Formula & Space group & System & Method & Remark & Result & lab value \\
\hline
NiPd & - & slab cut parallel to the (11-20) plane, thickness of about 8 Å, with substitution of the outermost Pd by Fe & DFT-r2SCAN & - & work function 3.9 eV & - \\
Mo4S2Se5Te & P3m1 & neutral Mo-on-Se antisite (site 3 of 5), 36-atom cell & r2SCAN+rVV10 & doubtful: the moment doesn't fit the electron count, so bands are partly filled on this k-mesh & net spin moment of the cell 1.512 μB; largest spin moment on one atom 1.216 μB & - \\
(001) Br$_3$K$_2$Tl surface & Immm & 20.9 Å thick film & DFT-HSE06 & - & surface energy 0.2 J/m2 & - \\
Ru (ruthenium) & R-3m & - & MACE-MPA-0 (machine-learned potential) & - & volume 14 Å³/atom & Ru (P63/mmc): volume 13.55 Å³/atom (diffraction) \\
Cu$_2$LaMg & P6$_3$/mmc & - & DFT-r2SCAN & - & energy of formation -0.1 eV/atom & - \\
(110) FeGaMn$_2$ surface & Fm-3m & 4.1 Å thick film & HSE12 & - & calculated band gap 0.0 eV & - \\
CNTa$_2$ & P-6m2 & P incorporated on the C sublattice, 1 in every 8 substituted & DFT-HSE06 & - & density of states within about 0.4 eV of the Fermi level 0.395 states/eV per atom & - \\
HfS$_2$Te$_2$Zr & - & isolated sheet & HISS & - & ionization energy 5.6 eV & - \\
AgO$_8$ScTe$_2$ & Cmmm & - & DFT-PBEsol & without LO-TO splitting & top optical phonon 674 cm-1 & - \\
tetragonal MgTl$_2$SiTe$_4$ & I$\bar{4}$2m & (100) face, t$_{film}$ = 12.5 Å & DFT-HSE06 & - & electron affinity 4.5 eV & - \\
(110) GaHf$_5$Mn$_4$ surface & P4/mmm & 4.5 Å thick film & BLYP & doubtful: it includes the strain energy of another functional's geometry & surface energy 1.5 J/m2 & - \\
Cd$_6$S$_5$Se & P2/m & neutral Cd self-interstitial, pure-element reservoirs, 48-atom supercell & DFT (LDA) & doubtful: it includes the strain energy of another functional's geometry & defect formation energy 0.4 eV & - \\